First-principles data

Compound, Space group, Method, Result, expt.
intermetallic NiPdAl2, P2_1/m, PBE, heat of formation -0.7 eV/atom, -
cubic GeTe, -, PBEsol, G_VRH 46.23 GPa; Young's modulus E in the Hill approximation 109.1 GPa; elastic stiffness constant C11 174.5 GPa; elastic stiffness constant C12 -2.05 GPa; elastic stiffness constant C44 29.06 GPa, "GeTe (R3m): shear modulus = 23.4 GPa (ultrasonic pulse-echo time of flight), Young's modulus = 50.9 GPa (resonant ultrasound spectroscopy at room temperature)"